{"formula": "α-Cr", "measured": "shear modulus = 115.4 GPa, Young's modulus = 289 GPa (293 K), C11 = 350 GPa (single crystal, 300 K), C12 = 68 GPa (cubic, single crystal, 298 K, adiabatic)", "xc": "r2SCAN meta-GGA", "electronic DOS in a window of about ±0.2 eV centered on the Fermi energy [states/eV per atom]": 0.616, "Fermi velocity averaged over the Fermi surface [10⁵ m/s]": 5.670, "polycrystalline shear modulus in the Voigt-Reuss-Hill approximation [GPa]": 131.7, "E_VRH [GPa]": 342.4, "elastic modulus C11 [GPa]": 550.4, "elastic modulus C12 [GPa]": 152.4}
{"formula": "orthorhombic MgTiH3", "sg": "Cmcm, No. 63", "xc": "AM05", "electronic DOS in a window of about ±0.2 eV centered on the Fermi energy [states/eV per atom]": 0.329}
{"formula": "MoB-type WB", "case": "+1.6% (001) biaxial strain, out-of-plane dimension fixed", "xc": "r2SCAN meta-GGA", "electronic DOS in a window of about ±0.2 eV centered on the Fermi energy [states/eV per atom]": 0.291, "ΔE vs. the undeformed cell [meV/atom]": 12.81, "mean biaxial stress (tension positive) [GPa]": 12.30}
{"formula": "tetragonal WAl3", "sg": "I4/mmm, No. 139", "xc": "DFT (PBE)", "electronic DOS in a window of about ±0.2 eV centered on the Fermi energy [states/eV per atom]": 0.663, "Fermi velocity averaged over the Fermi surface [10⁵ m/s]": 3.818}
{"formula": "wurtzite GaBi", "sg": "P63mc, No. 186", "case": "pressurized to 2 GPa", "xc": "DFT (PBEsol)", "electronic DOS in a window of about ±0.2 eV centered on the Fermi energy [states/eV per atom]": 0.061}
{"formula": "hexagonal TaVN2", "sg": "P-6m2, No. 187", "case": "(0001) biaxial strain, ε = -2%", "xc": "r2SCAN meta-GGA", "electronic DOS in a window of about ±0.2 eV centered on the Fermi energy [states/eV per atom]": 0.052, "ΔE vs. the undeformed cell [meV/atom]": 20.23, "mean biaxial stress (tension positive) [GPa]": -17.03}
{"formula": "orthorhombic Zr3AlN", "sg": "Cmcm, No. 63", "case": "-1.5% (001) biaxial strain, out-of-plane dimension fixed", "xc": "DFT (PBE)", "electronic DOS in a window of about ±0.2 eV centered on the Fermi energy [states/eV per atom]": 0.613, "ΔE vs. the undeformed cell [meV/atom]": 8.694, "mean biaxial stress (tension positive) [GPa]": -5.237}
{"formula": "trigonal Ga2NP", "sg": "P3m1, No. 156", "case": "(0001) biaxial strain, ε = -1%", "xc": "SCAN", "electronic DOS in a window of about ±0.2 eV centered on the Fermi energy [states/eV per atom]": 0.075}
{"formula": "orthorhombic CuIn3", "sg": "Immm, No. 71", "xc": "DFT (PBEsol)", "electronic DOS in a window of about ±0.2 eV centered on the Fermi energy [states/eV per atom]": 0.382}
{"formula": "NaZn2", "sg": "Fd-3m", "case": "at 2.5 GPa", "xc": "WC", "remark": "doubtful", "electronic DOS in a window of about ±0.2 eV centered on the Fermi energy [states/eV per atom]": 0.301}
{"formula": "monoclinic RuNiGe2", "sg": "P21, No. 4", "case": "(010) biaxial strain, ε = -2.4%", "xc": "DFT (PBEsol)", "remark": "doubtful", "electronic DOS in a window of about ±0.2 eV centered on the Fermi energy [states/eV per atom]": 0.170}
{"formula": "monoclinic TaNbN", "sg": "Cm, No. 8", "case": "+0.8% strain applied along the [100] axis", "xc": "r2SCAN meta-GGA", "electronic DOS in a window of about ±0.2 eV centered on the Fermi energy [states/eV per atom]": 0.344, "ΔE vs. the undeformed cell [meV/atom]": 0.891, "tension-positive uniaxial stress [GPa]": 2.870}